DFT results

Calculations on monoclinic NbTeS (space group P2/m, No. 10) with HSE06+D3(BJ) yield a DOS within ~0.4 eV of EF of 0.419 states/eV per atom, a max. Γ phonon freq. (computed cell) of 378.5 cm^-1 and an energy relative to the composition-weighted average of NbTe2 and NbS2 in their P-3m1 forms of -8.936 meV per atom. With GGA-PBEsol, we obtain for η-Mn3N2 (space group I4/mmm, No. 139) (-0.8% [001] uniaxial strain) a DOS within ~0.4 eV of EF of 0.646 states/eV per atom, a max. Γ phonon freq. (computed cell) of 634.6 cm^-1 and a largest atomic spin magnetic moment of 2.422 μ_B. In the lab, unstrained Mn3N2 (I4/mmm) shows an ordered moment of 3.4 μB (for Mn, 11 K, neutron powder diffraction). With LAK, we obtain for trigonal hafnium tantalum carbide (HfTa2C3) (space group P-3m1, No. 164) (remark: doubtful) a DOS within ~0.4 eV of EF of 0.238 states/eV per atom. With GGA-PBEsol, we obtain for CrNi4 (space group I4/m) a DOS within ~0.4 eV of EF of 1.344 states/eV per atom and a max. Γ phonon freq. (computed cell) of 294.5 cm^-1.